MACE-MPA-0 (machine-learned potential) gives Ni7Ge2Si2 in P3m1 (P = 3 GPa) a volume of 11.9 Å³/atom. DFT (PBEsol) gives Ag2SnPbTe4 in Fmm2 (at the lattice parameters of Ag2SnGeTe4) a density of states within about 0.2 eV of the Fermi level of 0.073 states/eV per atom. PBEsol+DMFT predicts that Cs2CaMn2Te4 in C2/m (+2.4% biaxial strain in (010), no Poisson relaxation) has a calculated band gap of 2.40 eV. PET-OMat-S (machine-learned potential) gives Ta4AlW5 in P4/mmm a lowest optical phonon at the zone centre (negative if imaginary) of 43.94 cm⁻¹. RPA@r2SCAN predicts that PdIn2 in Fm-3m has an energy of formation of -0.45 eV/atom. Experiment gives U2O2Cl5 (phase not stated) a formation enthalpy of -2197.4 kJ/mol (single crystal, 298 K). MACE-MPA-0 (machine-learned potential) predicts that U2O2Cl5 in Cmmm has an energy of formation of -2.38 eV/atom. DFT-LDA gives Y2AgZn4Ga3 in P-4m2 a volume of 17.2 Å³/atom. DFT (PBEsol) predicts that Ta4RhSi in I422 has a bulk modulus of 234 GPa. GFN1-xTB (tight binding) gives Ge4SiC in P3m1 (P = 10 GPa) a volume of 17.8 Å³/atom. rev-vdW-DF2 gives Sr2CaBr6 in C2/m (+0.75% uniaxial strain along [001]) a volume of 34.1 Å³/atom. Measurements on SrMnBi2 (I4/mmm) at ambient pressure find a volume of 30.32 Å³/atom (diffraction). PET-OMat-S (machine-learned potential) gives SrMnBi2 in I-4m2 (P = 1.5 GPa) a volume of 28.9 Å³/atom. DFT (r2SCAN) gives Sc3Sn in Pm-3m an energy of formation of -0.45 eV/atom. PET-MAD-S 1.6 (machine-learned potential) gives TlKIn2O2 in Cm (at 4 GPa) (remark: doubtful: it relaxed to a cell whose proportions differ from the given one's by over 8%) a volume of 20.0 Å³/atom. MS1 gives SrNiSeO6 in P312 a volume of 12.6 Å³/atom. r2SCAN+D3(BJ)-ATM gives C2MgN2Se2 in P2_1/c a mean electron mass of 1.22 m_e. MACE-MPA-0 (machine-learned potential) gives In2Al4N3As3 in Cm (remark: doubtful: it relaxed to a cell whose proportions differ from the given one's by over 8%) an energy of formation of -0.49 eV/atom. HSE12s gives Hf2ZrSiO8 in P-42m a calculated smallest direct gap of 5.999 eV and a median energy of the optical transitions of 11.50 eV. DFT (r2SCAN) gives HfCr4Al3 in P4/mmm a bulk modulus of 125 GPa. DFT (PBEsol) predicts that Co5Pb in Cmmm (without spin polarization) has a volume of 11.8 Å³/atom. MACE-MPA-0 (machine-learned potential) gives ZrCo2P2 in I4/mmm a bulk modulus of 200 GPa. Experimentally, AgGaO2 (β, Pna21) has a band gap of 2.1 eV. hybrid DFT (HSE06) predicts that α-AgGaO2 in R-3m has a calculated smallest direct gap of 3.456 eV. r2SCAN+D3(BJ) gives Pd3Nb2S8 in P-3m1 a volume of 23.9 Å³/atom. optPBE-vdW gives Cr3Co4 in I4/mmm (remark: doubtful: it includes the strain energy of another functional's geometry) an energy of formation of 0.18 eV/atom. GW (G₀W₀@r2SCAN) predicts that Ca2HfO4 in I4/mmm has a calculated band gap of 5.42 eV. When ZnWO4 (P2/c) is measured, the volume is 11.07 Å³/atom (293 K, diffraction). DFT (PBEsol) gives ZnWO4 in I4_1/a a volume of 10.9 Å³/atom. SevenNet-0 (machine-learned potential) predicts that Pb6SnO8 in Fm-3m has a bulk modulus of 82 GPa. hybrid DFT (HSE06) gives BaAg2SnTeS2Se in P1 a calculated band gap of 1.45 eV. DFT (PBEsol) predicts that a 2D slab of ordered AsSbS0.5Te2.5 has an ionization energy of 4.63 eV. DFT (PBEsol) gives ScMnAsO in P4/nmm (parallel magnetic moments) a calculated band gap of 0.00 eV. EAM (force field) predicts that Ni5PdAl2 in I4/mmm has a bulk modulus of 86 GPa. DFT (PBEsol) predicts that FePt2Zn in P4/mmm has a lattice constant a of 2.769 Å, a lattice constant c of 7.156 Å, a density of 15.48 g/cm³ and a mean distance to the nearest neighbour of 2.644 Å. DFT-LDA gives ScFeC2 in Amm2 (+1.6% biaxial strain parallel to (001)) an orbital moment of the most magnetic element of 0.022 μB, an energy relative to the unstrained cell of 4.743 meV/atom and a mean in-plane stress, positive in tension of 4.810 GPa.